Simulation summary

## NbVN2 (Pmma), +1% biaxial strain in the (010) plane
MACE-MPA-0 (machine-learned potential) results
V/N: 9.9 Å3/atom

## BaCr2O5 (C2/m)
PBE+U results
largest atomic spin magnetic moment: 2.920 Bohr magnetons

## B1 ErS, +2.4% uniaxial strain along [001]
r²SCAN results
remark: not the ground state; doubtful: the cells may be in different spin or electronic states, so their differences needn't come from the stated change
net magnetic moment μ: 1.21 μB per atom

## pyrochlore Lu2Ti2O7, -3% biaxial strain in the (001) plane, other dimensions held
GGA-PBE results
total energy per atom referenced to zero strain: 31.75 meV per atom
average of the two in-plane principal stresses (tension taken as positive): -15.63 GPa

## ordered Sn0.5Si0.5Ge4C (Cm), +0.8% biaxial strain in the (010) plane
PBE+D3(BJ) results
calculated band gap Eg: 0.00 eV

## GaScSi2O7 (C2)
GGA-PBEsol results
direction-averaged hole mass mh (harmonic mean): 2.101 m_e

## ordered AlTa0.5Nb0.5O4 (Cm), +1% biaxial strain in the (010) plane
GGA-PBE results
V/N: 12.2 Å3/atom

## ordered Mg0.5Hg0.5Se0.5Te0.5 (Pmm2)
DFT-LDA results
V/N: 30.3 Å3/atom

## 4H-BaMnO3, -1.5% biaxial strain in the (11-20) plane
GGA-PBEsol results
remark: not the ground state
largest atomic spin magnetic moment: 2.368 Bohr magnetons
total energy per atom referenced to zero strain: 5.473 meV per atom
average of the two in-plane principal stresses (tension taken as positive): -4.646 GPa
measured: BaMnO3 (P63cm): ordered moment 1.31 μB (for Mn, at 1.7 K, by neutron diffraction, on a powder)

## La2YTaO7 (Cmmm), at 10 GPa
GGA-PBEsol results
lattice parameter a: 7.175 Å
cell length b: 10.69 Å
c: 3.881 Å
ρ_calc: 7.356 g/cm^3
mean distance to the closest neighbouring atom: 2.107 Å
minimum first-shell distance around Y: 2.327 Å

## Zr2NCl (P-6m2)
GGA-PBE results
V/N: 15.2 Å3/atom

## WS2, nanosheet, -1% biaxial strain in its plane
GGA-PBE results
CBM depth below vacuum: 3.73 eV

## Sr2NCl (R-3m), -3% biaxial strain in the (0001) plane
GGA-PBE results
total energy per atom referenced to zero strain: 15.68 meV per atom
average of the two in-plane principal stresses (tension taken as positive): -3.568 GPa

## SrTiO3 (P4mm)
GGA-PBE results
heat of formation: -3.16 eV per atom
measured: SrTiO3 (Pm-3m): formation enthalpy -398.9 kcal/mol

## Sn2N2S (P6_3/mmc)
GGA-PBEsol results
remark: doubtful
V/N: 14.9 Å3/atom

## CoCu2In (P4mm)
PET-OMat-S (machine-learned potential) results
remark: without LO-TO splitting
highest optical phonon frequency at Γ: 216 cm-1